First-principles data

formula, symmetry, case, theory, result, expt.
Ru3Sn7, "Im-3m, no. 229", -, r²SCAN-L, calculated highest occupied to lowest unoccupied eigenvalue gap 0.000 eV, -
Co2B, I4/mcm, "Zn substituting for Co, 1 in 16", PET-OMat-S (machine-learned potential), energy of substitution 0.7 eV, -
In3Ti2, "P4/m, no. 83", "Zr_Ti defect, 1 out of 12", MACE-MPA-0 (machine-learned potential), energy of substitution -0.4 eV, -
Pt5Ti3, "P4/mmm, no. 123", "V_Pt^0 defect (next to 5 Pt and 5 Ti), simulation box of 32 atoms", PBEsol, mean density of states in a window of roughly ±0.4 eV centred on EF 0.640 states/eV per atom, -
(0001)-oriented Sn2Ta surface, "P6222, no. 180", film 9.8 angstroms in thickness, PBEsol, mean density of states in a window of roughly ±0.2 eV centred on EF 1.022 states/eV per atom, -
(010)-oriented KNaPdS2 surface, "Cmc21, no. 36", film 22.0 angstroms in thickness, HSE06, surface energy per unit area 0.5 J m-2, -
LaSr2Te3, "P-3m1, no. 164", -, PBEsol, elastic stiffness coefficient c33 63.32 GPa; elastic stiffness coefficient c44 37.49 GPa; isotropic Poisson ratio (VRH) 0.265; vL (polycrystal) 3.668 km/s; transverse elastic wave velocity in the polycrystal 2.074 km/s; elastic Debye temperature θD 210.8 K, -
Al2AsIn2P3, "Cm, no. 8", -, HSE06, calculated largest Eg near the Fermi energy 1.794 eV; calculated highest occupied to lowest unoccupied eigenvalue gap 1.794 eV, -
AuSn5Sb4, I4/mmm, "(100) surface, 6.4 Å film", HSE06, calculated bandgap energy 0.0 eV, -
RuCo5Ni, R3m, "(11-20) surface, 3.8 Å film", PBEsol, WF 4.5 eV, -
Sr2HgP2, Cmc21, "neutral Sr vacancy (5-fold site), 30-atom cell", r²SCAN, max. displacement of host atoms 0.350 Å, -
ScMnAl, Imma, "neutral Sc-on-Al antisite, 36-atom cell", HSE06, mean density of states in a window of roughly ±0.4 eV centred on EF 0.572 states/eV per atom; electron spin polarization in an energy window around EF -32.03 %; net μ_spin per cell 35.68 Bohr magnetons; highest spin magnetic moment among all atomic sites 3.739 Bohr magnetons, -
InSbO3, R3m, "Pb substituting for Sb, 1 in 7", PBEsol, energy of substitution 2.0 eV, -
(100)-oriented Hg5S3Se2 surface, "C2, no. 5", film 14.2 angstroms in thickness, r²SCAN, EA 5.1 eV, -
lanthanum iodide, "Cmcm, no. 63", "free-standing 2D crystal, 2 ML", HSE06+D3(BJ), calculated bandgap energy 2.9 eV, bulk LaI3 (Cmcm): band gap 3.3 eV
(100)-oriented Pd5SiZn2 surface, "Pbam, no. 55", film 10.7 angstroms in thickness, PBEsol, WF 4.5 eV, -
(11-20)-oriented CoGe4Pt surface, "R-3m, no. 166", film 6.1 angstroms in thickness, r²SCAN+rVV10, mean density of states in a window of roughly ±0.2 eV centred on EF 0.562 states/eV per atom, -
Nb2Ru5Ti3, "P2/m, no. 10", -, PET-OMAD-S (machine-learned potential), G_Hill 77.14 GPa; E_VRH 207.1 GPa; isotropic Poisson ratio (VRH) 0.342; vL (polycrystal) 5.836 km/s; transverse elastic wave velocity in the polycrystal 2.857 km/s; elastic Debye temperature θD 390.3 K, -
BiIn2Ni2, "P3m1, no. 156", -, HSE06, calculated bandgap energy 0.0 eV, -
Cd8SSe4Te3, "P3m1, no. 156", -, PET-OMAD-S+D3(BJ) (machine-learned potential), formation energy per atom -0.4 eV/atom, -
molybdenum mononitride, "P3m1, no. 156", "Bi_Mo defect, 1 out of 18", HSE06, mean density of states in a window of roughly ±0.4 eV centred on EF 0.407 states/eV per atom, -
SnTe4Ti, "I-4, no. 82", "In_Sn defect, 1 out of 5", BEEF-vdW, calculated highest occupied to lowest unoccupied eigenvalue gap 0.000 eV, -
Nb2Rh5Pt5, C2/m, -, HSE06, mean density of states in a window of roughly ±0.4 eV centred on EF 0.605 states/eV per atom, -
HfMoO10V2, "Pmn21, no. 31", "Zr_Hf defect, 1 out of 4", HSE06, calculated largest Eg near the Fermi energy 3.484 eV; calculated highest occupied to lowest unoccupied eigenvalue gap 3.484 eV, -